Task: estimate the PBE result for antiperovskite CCo3Zn.
Answer: D_calc 8.113 g/cc, average nearest-neighbor distance ⟨d_NN⟩ 2.021 Å, lattice parameter a 3.733 Å and mean bond length between the Zn site and its 12 nearest neighbours 2.640 Å

Q: What does PBE give for Mn2STe in R-3m (remark: not the ground state)?
A: The N(E) within ~0.2 eV of E_F is 0.611 states/eV per atom, the average band velocity magnitude at E_F is 4.044 10⁵ m/s, the near-E_F spin polarization is -20.95 % and the highest spin magnetic moment among all atomic sites is 3.938 μ_B.

Q: What does HSE06@PBE give for cubic perovskite AlO3Y in Pm-3m, cubic?
A: The calculated minimum direct band gap is 5.382 eV.

Q: What does MACE-MPA-0 (machine-learned potential) give for ordered InGa0.5Al0.5O3 in Cm, monoclinic ((001) in-plane biaxial strain of +3%)?
A: The atomic volume is 12.4 Å³/atom.

Task: estimate the LDA result for ordered Ga0.5Al1.5O3 in Cm, monoclinic (+1.6% [001] uniaxial strain).
Answer: calculated minimum direct band gap 4.049 eV
As measured, Ga0.5Al1.5O3 (alloy, R-3c) has a band gap of 7.88 eV (film, XPS energy-loss onset).

Task: estimate the CHGNet 0.3.0 (machine-learned potential) result for β-AlCo.
Answer: v_L (polycrystal) 6.312 km s⁻¹, transverse elastic wave velocity in the polycrystal 3.013 km s⁻¹ and elastic-constant Debye temperature T_D 445.3 K
In the lab, it shows a Debye temperature of 630 K (calorimetric, adiabatic low-temperature calorimetry).

Task: estimate the PBE+D3(BJ) result for MoS7SeTi3 in P3m1, trigonal (+2.4% [11-20] uniaxial strain).
Answer: mean lateral strain ε_lat -0.625 %

Task: estimate the PBE result for Al3O6Sc in R3, rhombohedral.
Answer: D_calc 3.886 g/cc, average nearest-neighbor distance ⟨d_NN⟩ 1.900 Å, lattice parameter a 4.958 Å, c 13.36 Å and mean bond length between the Al site and its 6 nearest neighbours 1.946 Å

Task: estimate the PET-OMat-S (machine-learned potential) result for ordered Hf0.5Ti0.5TaSi2 in Pmmm, orthorhombic.
Answer: atomic volume 16.0 Å³/atom

Q: What does r2SCAN give for Te3Ti2 in P-31c, trigonal (+0.8% [0001] uniaxial strain)?
A: The mean lateral strain ε_lat is -0.212 %.

Task: estimate the r2SCAN result for W2Ni in Fm-3m.
Answer: N(E) within ~0.2 eV of E_F 1.200 states/eV per atom and average band velocity magnitude at E_F 3.992 10⁵ m/s

Task: estimate the PBEsol result for CuNaSe in P4/nmm, tetragonal (+1.2% [110] uniaxial strain) (remark: without LO-TO splitting).
Answer: top zone-centre optical mode 197 cm-1

Q: What does r2SCAN give for Ti2W3 in Fmmm, orthorhombic?
A: The atomic volume is 16.0 Å³/atom.

Task: estimate the PBEsol result for hexagonal Br3CdCs (+1% [0001] uniaxial strain).
Answer: lattice parameter a 7.606 Å, c 6.772 Å, D_calc 4.747 g/cc, average nearest-neighbor distance ⟨d_NN⟩ 2.978 Å, shortest Cd–neighbor distance in the first coordination shell 2.772 Å and longest Cd bond length in the first coordination shell 2.772 Å
When unstrained Br3CdCs (hexagonal, P63/mmc) is measured, a = 7.681, c = 6.726 Å and the density is 4.77 g/cm³.

Task: estimate the PW91 result for HfMoN2 in P-3m1 (-3% biaxial strain in the (10-10) plane, other dimensions held) (remark: doubtful).
Answer: average band velocity magnitude at E_F 3.464 10⁵ m/s

Q: What does LAK give for GaSb in F-43m, cubic (at the lattice parameters of InSb)?
A: The bulk modulus K is 21 GPa.
In experiments on unstrained GaSb (zincblende, F-43m), the bulk modulus is 57 GPa.

Task: estimate the PBEsol result for AuNaO2Zn in I4mm, tetragonal (at a pressure of 7.5 GPa).
Answer: N(E) within ~0.2 eV of E_F 0.134 states/eV per atom

Task: estimate the AM05 result for CoFe2Pt in P4/mmm, tetragonal (remark: not the ground state).
Answer: net spin moment 0.00 μB per atom

Task: estimate the HSE03 result for BiCl2PrTe2 in P4mm, tetragonal.
Answer: highest spin magnetic moment among all atomic sites 1.910 μ_B

Q: What does PBEsol give for Ni3Sb in P63/mmc?
A: The atomic volume is 12.4 Å³/atom.
When Ni3Sb (Pmmn) is measured, the volume is 13.02 Å³/atom (diffraction).

Task: estimate the PBE+D3(BJ) result for ordered MoS0.25Se1.75 in Pm, monoclinic.
Answer: orientationally averaged effective hole mass (harmonic average) 0.907 m_0

Q: What does PBEsol give for C2TaW in R-3m, rhombohedral?
A: The D_calc is 15.22 g/cc, the average nearest-neighbor distance ⟨d_NN⟩ is 2.192 Å, the lattice parameter a is 3.110 Å, the c is 15.19 Å and the mean bond length between the W site and its 6 nearest neighbours is 2.186 Å.

Task: estimate the PBEsol result for Ni3O6Te in R3, rhombohedral (FM).
Answer: atomic volume 10.2 Å³/atom
In the lab, Ni3O6Te (R3) shows a volume of 10.34 Å³/atom (diffraction).

Task: estimate the PBE+D2 result for N2SiZn in P3m1, trigonal.
Answer: calculated electronic band gap 0.73 eV

Q: What does r2SCAN give for BrIn2Ni3P in R3m, rhombohedral?
A: The N(E) within ~0.2 eV of E_F is 0.430 states/eV per atom.

Q: What does r2SCAN give for a 2D slab of NbReS4 (biaxially strained in plane by +0.8%)?
A: The orientationally averaged effective hole mass (harmonic average) is 1.755 m_0.

Q: What does GFN1-xTB (tight binding) give for MoSe4Ti in P-6m2, hexagonal (+1.5% shear deformation between [0001] and [11-20]) (remark: doubtful: it relaxed to a cell whose proportions differ from the given one's by over 8%)?
A: The N(E) within ~0.2 eV of E_F is 0.322 states/eV per atom, the total energy per atom referenced to zero strain is -0.041 meV atom⁻¹ and the shearing stress is -0.053 GPa.

Task: estimate the PBEsol result for hcp Sc.
Answer: N(E) within ~0.2 eV of E_F 1.941 states/eV per atom, free-carrier plasma energy averaged over all directions 3.944 eV, in-plane Drude plasma frequency 3.217 eV, Drude plasma energy ħω_p along the c axis 5.095 eV, orientationally averaged ρλ figure of merit 8.708 10⁻¹⁶ Ω m² and ρλ figure of merit for basal-plane transport 13.62 10⁻¹⁶ Ω m²

Task: estimate the PBE0@PBE result for GaAlN2 in P3m1 (P3m1 order with 33% unlike pairs).
Answer: calculated electronic band gap 4.52 eV

Q: What does r2SCAN give for CLi4O6Ti in C2, monoclinic ((001) in-plane biaxial strain of -1%)?
A: The atomic volume is 9.9 Å³/atom.

Task: estimate the r2SCAN+D3(BJ) result for Sr3ZrRuO7 in I4mm.
Answer: net spin moment 0.18 μB per atom

Task: estimate the LDA result for hexagonal CrSi2.
Answer: orientationally averaged effective hole mass (harmonic average) 1.013 m_0
Experiment gives CrSi2 (P6422) a hole mass of 5 m_e (C40, density-of-states, approximate).